Calculated properties

crystal & symmetry & system & method & remark & result & lab value \\
\hline
V$_{2}$Te$_{2}$O$_{9}$ & #43 & - & HSE & - & theoretical bandgap 3.75 eV & band gap = 2.0 eV (single crystal, absorption edge) \\
Ca$_{3}$GeO & #62 & - & r²SCAN & - & ΔE$_{f}$ -1.74 eV/atom & - \\
LiInTe$_{2}$(101) surface & #122 & - & r2SCAN+rVV10 & - & surface energy σ 0.45 J/m² & - \\
β-GeS$_{2}$ & - & wavelength: 355, thickness: 2000, diameter: 50, bias: 3, gap: HSE06, bands: semilocal, hole mobility: 10.5 & a photodiode's simulation (drift-diffusion from r2SCAN+rVV10 and HSE06, with an input set by hand) & with an input set by hand & photodetector bandwidth 1.01 GHz; QE (λ = 355 nm) 15 %; bandwidth-efficiency product 0.15 GHz; saturation photocurrent per unit area 141.4 A/cm² & - \\
La$_{4}$SbTe$_{2}$ & #122 & - & r2SCAN+rVV10 & - & ΔE$_{f}$ -1.49 eV/atom & - \\
monoclinic perovskite BiScO$_{3}$(10$\bar{1}$) surface & - & - & r2SCAN+rVV10 & - & surface energy σ 1.01 J/m² & - \\
BaPtAs$_{2}$ & #63 & - & GGA-PBEsol & - & ρ(300 K) 32.9 μΩ cm & - \\
Y$_{2}$AuSi$_{3}$ & #70 & - & r²SCAN & - & hyperbolic bandwidth 0.00 eV; chroma C* 5; CIE 1976 lightness (L*) 77; CIELAB red–green component 0.00; CIELAB yellow-blue coordinate b* 5; minimum plasma frequency over polarization directions 2.88 eV & - \\
Mn$_{2}$Te$_{3}$O$_{8}$(110) surface & #15 & - & r2SCAN+U & - & surface energy σ 0.39 J/m² & - \\
Cd4ZnSe5 & R3m & start: r²SCAN & G₀W₀@r2SCAN & - & lowest direct r2SCAN+G0W0 bandgap 1.85 eV; E$_{g}$,dir − E$_{g}$ (G0W0 on r2SCAN) 0.00 eV & - \\
Cd3BeSe4 & P-43m & - & HSE & - & theoretical bandgap 2.07 eV & - \\
MnSnF$_{6}$ & #148 & - & Meep, on r2SCAN with the gap of HSE06 & - & 365 nm extinction ratio as a wire-grid polarizer 0.0 dB; WGP transmittance at 365 nm 97 % & - \\
MgZn$_{2}$Se$_{3}$ & #36 & - & r²SCAN & - & ΔE$_{f}$ -1.05 eV/atom & - \\
ZnBeSe$_{2}$ & #122 & - & r²SCAN & - & density ρ 4.88 g/cm3; E$_{compound}$ − E$_{competing}$ phases 10 meV per atom; energy of cohesion 3.47 eV/atom & - \\
α-Al2O3 & R-3c & - & Boltzmann equation in r2SCAN+rVV10 & - & relative coherence contribution to the lattice thermal conductivity at room temperature (BTE, r2SCAN) 1.62 %; lattice thermal conductivity anisotropy ratio κ$_{max}$/κ$_{min}$ at room temperature (BTE, r2SCAN) 1.10; minimum over directions of the lattice thermal conductivity κ$_{l}$ at room temperature from r2SCAN Boltzmann transport 36.69 W/mK; average phonon linewidth-to-frequency ratio at room temperature from the Boltzmann transport equation with r2SCAN 0.69 %; direction-averaged lattice contribution to the thermal conductivity at room temperature from Boltzmann transport theory at the r2SCAN level 37.89 W/mK; average lattice thermal conductivity at room temperature for a grain size of 20 nm (r2SCAN+rVV10) 13.07 W/mK & thermal conductivity = 30 W/(m K) (α, 298 K) \\
BaRh$_{2}$Zn$_{3}$ & #63 & - & r²SCAN & - & shear modulus of elasticity 24 GPa; Young's modulus 67 GPa & - \\
Ba3InN & P4/mbm & - & r²SCAN & - & compression modulus 32 GPa & - \\
In$_{2}$SnSe & #122 & - & Boltzmann equation in r2SCAN & without scattering by electrons & lattice thermal conductivity anisotropy ratio κ$_{max}$/κ$_{min}$ at room temperature (BTE, r2SCAN) 1.06; minimum over directions of the lattice thermal conductivity κ$_{l}$ at room temperature from r2SCAN Boltzmann transport 3.82 W/mK; direction-averaged lattice contribution to the thermal conductivity at room temperature from Boltzmann transport theory at the r2SCAN level 3.97 W/mK & - \\
NiIn4Sn4 & Cmmm & (130) surface, no spin & r2SCAN+rVV10 & perhaps lowered by a distortion & surface energy σ 0.54 J/m² & - \\
Sc$_{7}$Pd$_{2}$Te$_{2}$ & #44 & - & r²SCAN & - & density ρ 5.25 g/cm3; E$_{compound}$ − E$_{competing}$ phases 10 meV per atom; energy of cohesion 4.57 eV/atom; DOS at E$_{F}$ 0.83 per eV per atom & - \\
3R-Ta$_{2}$CS$_{2}$ & - & - & r²SCAN & - & current spin polarization P (majority minus minority) 0.00 %; min. plasma freq. over all directions 1.64 eV; free-carrier plasma frequency along the direction where it is highest 4.98 eV; ρ × λ 19.1 10⁻¹⁶ Ω m²; (ρλ)_min (best transport axis) 13.5 10⁻¹⁶ Ω m²; worst-axis ρλ product 117.0 10⁻¹⁶ Ω m² & - \\
VCr$_{8}$(100) surface & #139 & - & r²SCAN & - & surface energy σ 2.45 J/m² & - \\
Ba2YBiO6 & Fm-3m & (100) surface & r2SCAN+rVV10 & - & surface energy σ 1.23 J/m² & - \\
LaRhCd$_{3}$ & #62 & spin-orbit: if heavy & r²SCAN & - & logarithmic moment ω$_{log}$ of the Eliashberg spectral function at the r2SCAN level, after any spin-orbit correction 6.5 meV; clean-limit λ$_{L}$ (r2SCAN, SOC-corrected where applicable) 74 nm; intrinsic coherence length ξ$_{0}$ (r²SCAN, SOC-corrected where applicable) 274 nm; relative spread of the superconducting gap over the Fermi surface (r2SCAN, with any SOC correction) 39 %; r2SCAN λ⟨ω²⟩ with spin-orbit correction where applied 55 meV² & - \\